DFT results

fluorite CaF$_{2}$
functional: PBEsol
remark: without LO-TO splitting
maximum zone-center phonon frequency (no LO-TO splitting): 320 cm-1
lab value: highest zone-centre phonon 323 cm⁻¹ (fluorite, single crystal, 300 K, Raman spectroscopy)

LiHNb$_{2}$O$_{6}$ in No. 146, under an applied pressure of 1.5 GPa
functional: PBEsol
volumetric change: -0.916 %

rhombohedral BiAlO$_{3}$, biaxial ε$_{∥}$ = -1%, (0001) plane
functional: PBEsol
strain energy E$_{s}$: 2.990 meV atom⁻¹
mean in-plane stress σ$_{∥}$ (positive = tensile): -4.149 GPa

cubic ReO3 in Pm-3m, -1% uniaxial strain along [001]
functional: PBEsol
mean atomic volume: 13.3 Å³/atom
lab value: unstrained ReO3 (Pm-3m): volume 13.02 Å³/atom (diffraction)

alpha-Co in No. 194, (0001) biaxial strain, ε$_{∥}$ = +1.6%, ε$_{⊥}$ = 0
functional: PBEsol
remark: doubtful
⟨v$_{F}$⟩: 3.434 10⁵ m/s
strain energy E$_{s}$: 9.640 meV atom⁻¹

Au3Zn in R-3m
functional: PBEsol
single-crystal elastic constant C13: 123.9 GPa
single-crystal elastic constant C33: 242.7 GPa
single-crystal elastic constant C44: 32.37 GPa
isotropic Poisson ratio (VRH): 0.407
polycrystalline longitudinal sound velocity: 3.497 km s⁻¹
transverse acoustic velocity v$_{T}$ in polycrystalline form: 1.383 km s⁻¹

RbZn$_{2}$BO$_{3}$H$_{2}$ in No. 155, at the lattice parameters of RbZn$_{2}$BO$_{3}$F$_{2}$
functional: AM05
remark: doubtful
m$_{h}$* (harmonic average over directions): 5.804 mₑ

rutile SnO2 in P42/mnm
functional: PBEsol
ρ: 6.814 g cm⁻³
average nearest-neighbor distance: 2.069 Å
a-axis lattice constant: 4.776 Å
c-axis lattice parameter: 3.221 Å
mean distance between the tin site and the 6 closest atoms: 2.073 Å
lab value: density 6950 kg/m³ (tetragonal, 293 K), a = 4.737, c = 3.186 Å (rutile, 298 K)

ordered Zr$_{0.5}$Hf$_{0.5}$Mo$_{2}$N$_{3}$ in No. 164, -3% [0001] uniaxial strain
functional: LAK
mean density of states in a window of roughly ±0.4 eV centred on E$_{F}$: 0.336 states/eV per atom

Al$_{3}$NPAs in No. 156
functional: MACE-MPA-0 (machine-learned potential)
remark: without LO-TO splitting
maximum zone-center phonon frequency (no LO-TO splitting): 656 cm-1

Sr$_{3}$MnTa$_{2}$O$_{9}$ in No. 164
functional: r2SCAN
magnetic moment per atom: 0.33 μB per atom

WTeSe, sheet
functional: LDA
average nearest-neighbor distance: 2.572 Å
geometric thickness (center to center of the outermost atoms): 3.466 Å
a-axis lattice constant: 3.351 Å
mean distance between the tungsten site and the 6 closest atoms: 2.599 Å

TiNiGeSi in Pmn21
functional: PBEsol
formation energy from the elements: -0.49 eV per atom

TaNb2CN2 in P3m1
functional: PBE
mean density of states in a window of roughly ±0.2 eV centred on E$_{F}$: 0.397 states/eV per atom

TiNiGe in No. 216, at the lattice parameters of TiNiSn
functional: PBEsol
G$_{H}$: 64.01 GPa
modulus of elasticity (Hill average): 151.7 GPa
single-crystal elastic constant C11: 149.5 GPa
single-crystal elastic constant C12: 45.80 GPa
single-crystal elastic constant C44: 73.71 GPa

Ba3ZrTi2O9 in Pmm2, at 10 GPa
functional: PW91
remark: doubtful
m$_{h}$* (harmonic average over directions): 1.186 mₑ

Mg$_{3}$Sb$_{2}$As$_{2}$P$_{2}$ in No. 35, +0.5% [010] uniaxial strain
functional: MACE-MPA-0 (machine-learned potential)
mean atomic volume: 27.0 Å³/atom

hcp Au
functional: PBEsol+D3(BJ)
mean density of states in a window of roughly ±0.2 eV centred on E$_{F}$: 0.294 states/eV per atom
⟨v$_{F}$⟩: 12.97 10⁵ m/s

Fe2CoPt3Ni2 in Pmm2, +2.25% shear strain between [001] and [010]
functional: PBE
average nearest-neighbor distance: 2.589 Å
min. Fe–1NN distance: 2.566 Å
longest center-to-vertex distance in the Fe coordination polyhedron: 2.761 Å

In2SeS, sheet, +2.4% biaxial strain in its plane
functional: PET-OMat-S (machine-learned potential)
lowest optical phonon frequency at Γ (imaginary shown as negative): 39.39 cm-1

ordered NiSn$_{0.75}$Si$_{0.25}$ in No. 6
functional: r2SCAN
a-axis lattice constant: 5.744 Å
b-axis lattice constant: 3.610 Å
c-axis lattice parameter: 6.005 Å
ρ: 8.255 g cm⁻³
average nearest-neighbor distance: 2.419 Å
interaxial angle β in the conventional cell: 90.08 deg

TiWCN in No. 160
functional: PBEsol
mean atomic volume: 9.9 Å³/atom

TiMoRh$_{3}$Co$_{3}$ in No. 99
functional: LDA
remark: doubtful: it includes the strain energy of another functional's geometry
formation energy from the elements: -0.35 eV per atom

Co2SSe in P4mm, on the lattice of Fe2SSe
functional: PBE+D3(BJ)
average nearest-neighbor distance: 2.199 Å
mean distance between the cobalt site and the 8 closest atoms: 2.395 Å

ordered Sn$_{0.5}$Ge$_{0.25}$Si$_{0.25}$ in No. 115
functional: GFN1-xTB (tight binding)
remark: without LO-TO splitting
maximum zone-center phonon frequency (no LO-TO splitting): 339 cm-1

ordered InP$_{0.5}$As$_{0.25}$Sb$_{0.25}$ in No. 111
functional: PBE
formation energy from the elements: -0.17 eV per atom

Ba$_{3}$HfTi$_{2}$O$_{9}$ in No. 38
functional: LDA
remark: doubtful
m$_{h}$* (harmonic average over directions): 1.394 mₑ

KLaTi$_{2}$O$_{6}$ in No. 38, biaxial ε$_{∥}$ = +2%, (001) plane
functional: vdW-DF-C09
strain energy E$_{s}$: 11.35 meV atom⁻¹
mean in-plane stress σ$_{∥}$ (positive = tensile): 7.377 GPa

CsRbNaScF$_{6}$ in No. 216
functional: PBE0
theoretical band gap: 10.26 eV

ordered Sn$_{0.5}$Ge$_{0.5}$Te in No. 166, biaxial ε$_{∥}$ = +3.6%, (0001) plane
functional: MACE-MPA-0 (machine-learned potential)
strain energy E$_{s}$: 12.67 meV atom⁻¹
mean in-plane stress σ$_{∥}$ (positive = tensile): 1.856 GPa

MnZr2O5 in Cmcm
functional: PBE+U
formation energy from the elements: -3.42 eV per atom

Ag$_{2}$CdSn in No. 156, biaxial ε$_{∥}$ = +3%, (10$\bar{1}$0) plane
functional: PBE
remark: doubtful
strain energy E$_{s}$: 1.069 meV atom⁻¹